Computed values

crystal, space group, experimental value, theory, remark, volume [Å³/atom]
AlGaIn₃N₅, #8, -, GFN1-xTB (tight binding), -, 15.2
Ba4ZrTi3O12, Im-3m, -, PET-MAD-S 1.6+D3(BJ) (machine-learned potential), -, 13.1
FeCo7, P-6m2, -, SevenNet-l3i5 (machine-learned potential), -, 10.8
AlBi₂O₆Sc, #87, -, PBEsol, -, 11.7
tungsten mononitride (WN), #186, WN (P-6m2): volume 10.23 Å³/atom (diffraction), PET-OMat-S (machine-learned potential), -, 11.9
InLa₆Mg, #8, -, PBE, -, 33.8
Al₃As₆BGa₂, #157, -, SevenNet-0 (machine-learned potential), -, 21.8
TiO2, Pnma, TiO2 (P42/mnm): volume 10.39 Å³/atom (diffraction), Buckingham (force field), doubtful: it relaxed to a cell whose proportions differ from the given one's by over 8%, 17.2